{"formula": "LaCr₈Ti₇F₄₈", "sg": "R-3", "xc": "r2SCAN+U", "remark": "the magnetic order is undecided", "largest local moment [Bohr magnetons]": 2.43, "μ_0M_s [T]": 0.44}
{"formula": "YCu₂", "sg": "Imma", "xc": "DFT (r2SCAN)", "root-mean-square band velocity at EF [10⁵ m/s]": 4.56, "a-axis plasma frequency [eV]": 5.19, "plasma frequency ωp along b [eV]": 3.51, "plasma energy along the c direction [eV]": 3.79}
{"formula": "indium titanate", "sg": "Pnma", "case": "Mn-on-In substitution", "xc": "the study of a defect (r2SCAN, against HSE06's band edges)", "defect formation energy at mid-gap under the most favorable growth conditions [eV]": 0.04}
{"formula": "MgPd₆Sb", "sg": "Fm-3m", "xc": "DFT (r2SCAN)", "mass density [g/cc]": 10.41, "energy above the convex hull of competing phases [meV atom⁻¹]": -10, "cohesive energy (E_coh) [eV/atom]": 4.07, "DOS(EF) [per eV per atom]": 0.45}
{"formula": "Ba₂MgO₃", "sg": "C2/c", "xc": "G0W0 with the Bethe-Salpeter equation (from r2SCAN)", "calculated optical gap E_opt from G_0W_0 plus the Bethe-Salpeter equation [eV]": 5.13, "lowest zero-momentum exciton energy EX (G0W0/BSE) [eV]": 5.13, "calculated excitonic binding energy entering the optical bandgap [eV]": 0.64}
{"formula": "scheelite strontium tungsten oxide", "sg": "I4₁/a", "xc": "DFT (r2SCAN)", "bulk modulus B [GPa]": 74, "experiment": "bulk modulus = 63 GPa (scheelite, powder, ADXRD in diamond-anvil cell)"}
{"formula": "Mn₆Co₅Ga", "sg": "P3m1", "xc": "DFT (r2SCAN)", "largest local moment [Bohr magnetons]": 3.31, "μ_0M_s [T]": 1.51, "absolute value of the spin polarization at EF [%]": 46, "min(E_non-FM) − EFM [meV per magnetic atom]": -114}
{"formula": "Li₂SiTe₃ (010)", "sg": "Cc", "xc": "DFT (r2SCAN)", "surface energy [J/m^2]": 0.33}
{"formula": "Hf₃O₃N₂", "sg": "Cmcm", "case": "N vacancy", "xc": "the study of a defect (r2SCAN, against HSE06's band edges)", "defect formation energy at mid-gap under the most favorable growth conditions [eV]": 1.91}
{"formula": "Zr₈C₂O (100)", "sg": "C2/m", "case": "slab: large", "xc": "DFT (r2SCAN)", "E_ads(F) from r2SCAN [eV]": -2.784}
{"formula": "Y₅NiS₄", "sg": "C2/m", "xc": "r2SCAN+rVV10", "bulk modulus B [GPa]": 88}
{"formula": "kappa-disodium disilicate", "xc": "DFT (r2SCAN)", "bulk modulus B [GPa]": 42}
{"formula": "Hf₄C₂O (100)", "sg": "C2/m", "xc": "DFT (r2SCAN)", "work function φ [eV]": 4.63}
{"formula": "MgNi₃Rh₃P₄ (11-22)", "sg": "P-6m2", "case": "no spin", "xc": "DFT (r2SCAN)", "surface energy [J/m^2]": 1.32}
{"formula": "alpha-aluminium oxide", "sg": "R-3c", "xc": "hybrid DFT (HSE06)", "calculated minimum direct band gap [eV]": 8.16, "mass density [g/cc]": 4.00, "energy above the convex hull of competing phases [meV atom⁻¹]": -342, "experiment": "band gap = 8.8 eV (α, direct), density = 3.9 g/cm³ (trigonal)"}
{"formula": "Zr₂TcRu (110)", "sg": "Fm-3m", "xc": "DFT (r2SCAN)", "surface energy [J/m^2]": 2.46}
{"formula": "tetragonal dimolybdenum nitride (001)", "xc": "DFT (r2SCAN)", "E_ads(O) from r2SCAN [eV]": -0.70, "E_ads(C) from r2SCAN [eV]": 1.18, "E_ads(C) − E_ads(O) (r2SCAN) [eV]": 1.88}
{"formula": "1T-palladium disulfide", "xc": "DFT (r2SCAN)", "bulk modulus B [GPa]": 31}
{"formula": "ordered Hf₂Ga₀.₅Al₀.₅C (20-21)", "sg": "P-6m2", "xc": "DFT (r2SCAN)", "surface energy [J/m^2]": 2.08}
{"formula": "weberite-type La₃TaO₇", "xc": "r2SCAN+rVV10", "enthalpy of formation [eV/atom]": -3.70}
{"formula": "K₃BiO₄", "sg": "P-1", "xc": "r2SCAN+rVV10", "atomic volume [A^3/atom]": 18.5, "experiment": "volume = 18.71 Å³/atom (diffraction)"}
{"formula": "Mg₂Ge₃O₈", "sg": "P4₃32", "xc": "the study of doping limits (r2SCAN, against HSE06's band edges)", "E_pin(p-type) − E_VBM [eV]": 2.45}
{"formula": "nickel(III) oxyhydroxide", "sg": "Cm", "xc": "r2SCAN+U", "shear modulus G [GPa]": 51, "E-modulus [GPa]": 133}
{"formula": "V5SiC2", "sg": "Immm", "case": "(011) surface", "xc": "DFT (r2SCAN)", "surface energy [J/m^2]": 2.53}